Simulation summary

trigonal Te [P3121] / LDA / V/N 31.0 A^3/atom; vs measured: volume = 33.99 Å³/atom (diffraction)
ordered Hg0.5Zn0.5Te [P-4m2, #115], +3% biaxial strain in the (110) plane / PBE / elastic strain energy 7.541 meV per atom / average in-plane stress (tensile positive) 1.244 GPa
Hf2V3Ge [P63/mmc] / PBE / cell parameter a 5.175 Å / cell parameter along the c axis 8.550 Å
lead iron tantalate [P4/mmm, #123], +0.8% biaxial strain in the (001) plane / r2SCAN (remark: not the ground state) / net spin moment 0.49 μB per atom
rosiaite-type calcium metaantimonate / PBE / calculated Eg (direct) 3.206 eV
A15 vanadium-gallium, +1% biaxial strain in the (001) plane / PET-OMat-S (machine-learned potential) / elastic strain energy 0.450 meV per atom / average in-plane stress (tensile positive) 0.885 GPa
NbBiPb2O6 [P4/mmm, #123] / PBEsol / V/N 15.0 A^3/atom
SrMn2O4 [C2/c], +1% uniaxial strain along [100] / PBE / maximum spin magnetic moment on a single atom 2.951 Bohr magnetons / elastic strain energy 0.219 meV per atom / longitudinal stress in uniaxial tension (+) or compression (−) 0.569 GPa
W2MoSi6 [C222], +1% biaxial strain in the (001) plane / HSE06 / calculated electronic band gap 0.30 eV
ordered SnSe1.25S0.75 [Cm, #8] / PET-MAD-S 1.6 (machine-learned potential) / V/N 25.7 A^3/atom
AlInO3 [P63/mmc, #194] / LDA / me* 0.28 m0
Bi4MnZrCa2 [P-4m2, #115] / PBEsol / ρ 8.121 g cm⁻³ / average nearest-neighbor distance ⟨dNN⟩ 3.066 Å / cell parameter a 4.426 Å / cell parameter along the c axis 11.09 Å / mean distance d_avg of the 8 nearest atoms from the Zr site 3.020 Å
Ga2AlP2As [P3m1], at 4 GPa / PBEsol / cell parameter a 3.843 Å / cell parameter along the c axis 9.425 Å / ρ 4.178 g cm⁻³ / average nearest-neighbor distance ⟨dNN⟩ 2.338 Å / distance from arsenic to the closest atom in its first coordination shell 2.382 Å / maximum first-shell bond length around arsenic 2.410 Å
Al3PAs2 [I-4m2, #119] / PET-OMAD-S (machine-learned potential) / min. optical phonon freq. at Γ (imag. as negative) 83.16 cm⁻¹
HgZnCd4Te6 [Pm, #6], +1.5% uniaxial strain along [010] / r2SCAN / direction-averaged hole mass mh (harmonic mean) 0.183 m0 / elastic strain energy 0.937 meV per atom / longitudinal stress in uniaxial tension (+) or compression (−) 0.629 GPa
ordered In0.25Ga0.75Te [P3m1, #156], +1% biaxial strain in the (0001) plane / PBE+D3(BJ) (remark: doubtful) / density of electronic states g(E) within roughly 0.2 eV on either side of the Fermi level 0.019 states/eV per atom
NbVN2 [P-6m2, #187], +2% biaxial strain in the (11-20) plane / PBE / cell parameter a 2.929 Å / cell parameter along the c axis 5.468 Å / ρ 7.141 g cm⁻³ / average nearest-neighbor distance ⟨dNN⟩ 2.131 Å / distance from nitrogen to the closest atom in its first coordination shell 2.107 Å / maximum first-shell bond length around nitrogen 2.225 Å
ordered PbTe0.5S0.5 [P4/mmm, #123] / PBE (remark: doubtful) / density of electronic states g(E) within roughly 0.2 eV on either side of the Fermi level 0.369 states/eV per atom / average vF 6.485 10⁵ m/s
tungsten triselenide [P-421m, #113] / SCAN / calculated electronic band gap 0.61 eV
LiCoPO4 [R-3] / revPBE (remark: doubtful: it includes the strain energy of another functional's geometry) / total energy with respect to the Pnma structure -10.24 meV per atom
MnSbSe2I [C2/m, #12], +4.5% biaxial strain in the (001) plane / MACE-MPA-0 (machine-learned potential) / elastic strain energy 16.16 meV per atom / average in-plane stress (tensile positive) 1.848 GPa
Fe [I4/mmm] / r2SCAN / V/N 11.4 A^3/atom; vs measured: Fe (Im-3m): volume = 11.76 Å³/atom (298 K, diffraction)
CoAsP3 [C2/c, #15] / PBE / cell parameter a 5.325 Å / b lattice parameter 10.68 Å / cell parameter along the c axis 11.27 Å / conventional-cell β 91.70 °
BaAg2S2 [P-3m1] / HSE06@PBE / calculated Eg (direct) 1.980 eV